Simulation summary

Task: estimate the N12-SX result for GeSi2 (Imma) (at 6 GPa).
Answer: calculated energy gap 1.0 eV

Q: What does HSE06 give for rhombohedral In3Ga2As4Sb (R3m) (at 4.5 GPa)?
A: The calculated energy gap is 0.0 eV.

Task: estimate the HISS result for Al2Se3 (Imm2).
Answer: calculated energy gap 2.8 eV
When Al2Se3 (wurtzite, P63mc) is measured, the band gap is 3.1 eV (298 K).

Q: What does HSE06 give for LiBr (P42/mnm)?
A: The calculated energy gap is 6.2 eV.
Measurements on LiBr (Fm-3m) find a band gap of 7.9 eV.

Q: What does HSE03 give for orthorhombic SrMg2PtSn (Fmm2)?
A: The calculated energy gap is 0.0 eV.

Q: What does r2SCAN+SOC give for YZn2Al (Amm2)?
A: The calculated energy gap is 0.0 eV.

Q: What does HSE06 give for tetragonal SrPtGe3 (I4mm)?
A: The calculated energy gap is 0.0 eV.
In experiments on SrPtGe3 (I4mm), the band gap is 0 eV (BaNiSn3 type, a metal, no gap).

Q: What does r2SCANh give for cubic TaInF6 (Fm-3m)?
A: The calculated energy gap is 4.9 eV.

Task: estimate the optB88-vdW result for hexagonal rubidium chloride (P63/mmc).
Answer: calculated energy gap 4.7 eV
As measured, RbCl (Fm-3m) has a band gap of 8.5 eV.

Q: What does HSE06 give for Cd4HgSeTe4 (Imm2)?
A: The calculated energy gap is 1.0 eV.

Task: estimate the optB88-vdW result for CsHS (P21/m).
Answer: calculated energy gap 3.1 eV

Q: What does LDA give for MgHg4Se2Te3 (I-4m2)?
A: The calculated energy gap is 0.0 eV.

Task: estimate the r2SCAN result for monoclinic BaSr2Zn3O6 (C2) (at 1.5 GPa).
Answer: calculated energy gap 2.8 eV

Q: What does HSE06 give for rhombohedral Ba3TiS4O (R3m)?
A: The calculated energy gap is 3.2 eV.

Task: estimate the HSE03 result for hexagonal CsNbS2 (P-6m2).
Answer: calculated energy gap 0.5 eV

Q: What does GAM give for trigonal PbGe4C (P3m1)?
A: The calculated energy gap is 0.0 eV.

Q: What does HSE06 give for Tl4InBr3I2 (C2/m)?
A: The calculated energy gap is 2.4 eV.

Task: estimate the DD-r2SCANH result for trigonal BaSr2ZnSi2O8 (P-3m1) (-1.5% biaxial strain in the (11-20) plane).
Answer: calculated energy gap 8.2 eV

Q: What does N12-SX give for K2NiF4-type rubidium tetrafluorozincate?
A: The calculated energy gap is 6.5 eV.

Q: What does HSE06 give for cubic Mn2CoGe (F-43m) (-3% biaxial strain in the (001) plane, other dimensions held)?
A: The calculated energy gap is 0.0 eV.

Task: estimate the HSE06 result for tetragonal CuCd2GaSe4 (I-42m) (on the lattice of CuHg2GaSe4).
Answer: calculated energy gap 1.3 eV

Task: estimate the PBEsol result for monoclinic NaICl2 (C2/c) (+1% biaxial strain in the (001) plane).
Answer: calculated energy gap 1.6 eV

Task: estimate the SCAN result for orthorhombic STe2 (Fmmm).
Answer: calculated energy gap 0.0 eV

Q: What does PBEsol give for orthorhombic Y2Ag2Ga (Cmmm)?
A: The calculated energy gap is 0.0 eV.

Task: estimate the r2SCAN+rVV10 result for rhombohedral Bi2CrAlO6 (R3) (on the lattice of Bi2CrGaO6).
Answer: calculated energy gap 2.2 eV

Q: What does rVV10 give for rhombohedral In3GaSe2S2 (R3m)?
A: The calculated energy gap is 0.3 eV.

Q: What does HSE06 give for hexagonal LiCu6In (P-6m2)?
A: The calculated energy gap is 0.0 eV.

Task: estimate the DD-PBE0 result for Na2CdSiS2Se2 (Fmm2).
Answer: calculated energy gap 2.8 eV

Task: estimate the BEEF-vdW result for A-type yttrium(III) oxide (+2.25% uniaxial strain along [1-100], other dimensions held).
Answer: calculated energy gap 4.1 eV
In experiments on unstrained Y2O3 (Ia-3), the band gap is 5.6 eV (approximate).

Task: estimate the PBEsol+D3 result for GeSiO4 (Cmmm) (-3% biaxial strain in the (001) plane).
Answer: calculated energy gap 3.6 eV

Q: What does B3LYP give for tetragonal Ca4AsSeSCl (I-4m2)?
A: The calculated energy gap is 2.7 eV.

Q: What does HSE06 give for SiSn (P-6m2) (+2% biaxial strain in the (0001) plane)?
A: The calculated energy gap is 0.4 eV.